DFT results

Crystal	Symmetry	System	experimental value	Theory	Cell volume per atom [Å3/atom]
ScAlCO	P63mc	-	ScAlCO (R-3m): volume 11.55 Å³/atom (293 K, diffraction)	r2SCAN meta-GGA	11.6
magnesium orthotitanate (Mg2TiO4)	C2/m	-	-	PET-OMat-S+D3(BJ) (machine-learned potential)	11.7
YTiHfIr2	I-4m2	-	-	PET-OMat-S (machine-learned potential)	20.7
GaAl3N3P	Cm	+3% biaxial strain in the (010) plane	-	HSE06 hybrid DFT	13.4
TiCu	Cmmm	-	TiCu (P4/mmm): volume 14.08 Å³/atom (diffraction)	PET-OMat-S (machine-learned potential)	14.3
LuWO4	Cmmm	-	-	DFT (PBEsol)	12.4
PbMgS2	R-3m	-	-	PET-OMat-S (machine-learned potential)	22.3
Ir2RhZn	Pmm2	-	-	r²SCAN+SOC	13.9